intermetallic AlAg (space group P4/mmm) by PBEsol => bulk modulus 104 GPa
C (space group Fd-3m) by Tersoff (force field) => volume 5.7 Å³/atom; vs experiment: volume 5.67 Å³/atom (303 K, diffraction)
NbTiMo2 (space group Cmmm), on the lattice of NbWMo2 by revTPSS => computed band gap 0.00 eV
MoTiN2 (molybdenum titanium nitride) (space group P-6m2) by MACE-MPA-0 (machine-learned potential) => energy of formation -0.97 eV/atom
diyttrium carbide (Y2C) (space group R-3m), -3% [0001] uniaxial strain by PBEsol => lowest optical phonon at the zone centre (negative if imaginary) 135.4 cm⁻¹, resistivity from phonons at 300 K (in the basal plane) 47.35 μΩ cm, resistivity from phonons at 300 K (along c) 108.0 μΩ cm, electron-phonon coupling constant λ 0.295, electrons' mean free path at 300 K 3.376 nm; vs experiment: unstrained Y2C (R-3m): resistivity 217 μΩ cm (polycrystal, 300 K)
ZB gallium arsenide, -0.5% [110] uniaxial strain by PBE0@PBE => computed band gap 1.91 eV; vs experiment: unstrained GaAs (zincblende, F-43m): band gap 1.43 eV
ZrVC2 (zirconium vanadium carbide) (space group P4/mmm) by SevenNet-l3i5 (machine-learned potential) => elastic constant C44 120.3 GPa, Poisson's ratio (Hill average) 0.229, longitudinal speed of sound in a polycrystal 8.485 km/s, transverse speed of sound in a polycrystal 5.029 km/s, elastic Debye temperature 739.4 K
w-aluminum nitride, +2% (0001) biaxial strain, out-of-plane dimension fixed by r2SCAN => mean electron mass 0.30 m_e